PbZr (Pnma)
functional: r2SCAN
lattice constant a: 7.632 Å
lattice constant b: 4.452 Å
lattice constant c: 5.786 Å
density: 10.08 g/cm³
mean distance to the nearest neighbour: 2.967 Å
mean distance from Zr to its 5 nearest neighbours: 2.992 Å

Co3GeSc4 (P4/mmm)
functional: PBEsol
lattice constant a: 3.132 Å
lattice constant c: 12.65 Å
density: 5.745 g/cm³
mean distance to the nearest neighbour: 2.685 Å
mean distance from Ge to its 14 nearest neighbours: 2.977 Å

Nb2S7SeW2 (P3m1), Sb_S defect (site 7 of 7), 14.3% Sb
functional: r²SCAN+D3(BJ)
lattice constant a: 3.235 Å
lattice constant c: 25.81 Å
mean distance from the doped site to its 3 nearest neighbours: 3.001 Å
change in volume per atom: 2.850 %

KO8P2Sb (R-3)
functional: r2SCAN
lattice constant a: 4.783 Å
lattice constant c: 25.45 Å
observed: a = 4.762, c = 25.409 Å

In4PdPtZr2 (P4/mmm)
functional: r2SCAN
lattice constant a: 3.249 Å
lattice constant c: 7.477 Å
density: 9.921 g/cm³
mean distance to the nearest neighbour: 2.896 Å
mean distance from Pd to its 8 nearest neighbours: 2.825 Å
mean distance from Pt to its 8 nearest neighbours: 2.825 Å

NbPt (P4/mmm), Mn_Nb defect, 1 in 16
functional: r2SCAN
lattice constant a: 2.803 Å
lattice constant c: 4.094 Å
mean distance from the doped site to its 12 nearest neighbours: 2.828 Å
change in volume per atom: -0.466 %

Al7RhRu6 (P4/mmm)
functional: r2SCAN
lattice constant a: 2.980 Å
lattice constant c: 20.89 Å

HfS3Se3Sn2 (P3m1)
functional: r²SCAN+D3(BJ)
lattice constant a: 3.723 Å
lattice constant c: 18.24 Å

CoCr2GaO6 (R3), Ni_Co defect, 25% Ni
functional: PBEsol
lattice constant a: 4.920 Å
lattice constant c: 13.34 Å
mean distance from the doped site to its 6 nearest neighbours: 2.008 Å
change in volume per atom: 0.491 %

α-Ta
functional: r2SCAN
lattice constant a: 3.305 Å
observed: a = 3.3 Å (cubic)

CsRbAu2 (Fm-3m)
functional: r2SCAN
lattice constant a: 8.389 Å

L12 InNi3, Pt_Ni defect, 1 in 24
functional: r2SCAN
lattice constant a: 3.716 Å
mean distance from the doped site to its 12 nearest neighbours: 2.675 Å
change in volume per atom: 1.419 %